DFT results

Formula & Symmetry & experiment & Theory & Cell volume per atom [Å³ per atom] \\
\hline
Bi2O3 (bismuth(III) oxide) & P-421c, No. 114 & volume 16.88 Å³/atom (diffraction) & HSE06 & 17.7 \\
pyrochlore yttrium pyrogermanate & - & Y2Ge2O7 (P43212): volume 13.01 Å³/atom (295 K, diffraction) & HSE06 & 11.0 \\